{"compound": "Ag2H6N2IBr", "space_group": "Pm", "method": "mBEEF", "remark": "doubtful: it relaxed to a cell whose proportions differ from the given one's by over 8%", "atomic volume [Å³ per atom]": 17.8}
{"compound": "ordered Ti0.75Zr0.25Ru", "space_group": "Pmmm", "method": "r²SCAN+SOC", "atomic volume [Å³ per atom]": 15.2}
{"compound": "calcium bismuth bromide (Ca2BiBr)", "space_group": "R-3m", "system": "uniaxial strain ∥ [0001]: -1%", "method": "DFT (LDA)", "atomic volume [Å³ per atom]": 30.4}
{"compound": "Ru-Co-Ni compound RuCo2Ni2", "space_group": "R-3m", "system": "(0001)-plane biaxial strain: +1.6%", "method": "HISS", "remark": "doubtful", "atomic volume [Å³ per atom]": 13.1}
{"compound": "CaSnO2S", "space_group": "P4mm", "method": "LAK", "atomic volume [Å³ per atom]": 17.4}
{"compound": "NbSe2 (niobium diselenide)", "space_group": "R-3m", "method": "DFT (LDA)", "atomic volume [Å³ per atom]": 20.8, "experiment": "NbSe2 (P-6m2): volume = 21.56 Å³/atom (diffraction)"}
{"compound": "Rb2PdF3Br", "space_group": "Amm2", "method": "GAM", "atomic volume [Å³ per atom]": 23.8}
{"compound": "ordered CdS0.25Se0.75", "space_group": "R3m", "system": "(0001)-plane biaxial strain: +2%", "method": "DFT-HSE06", "atomic volume [Å³ per atom]": 28.7}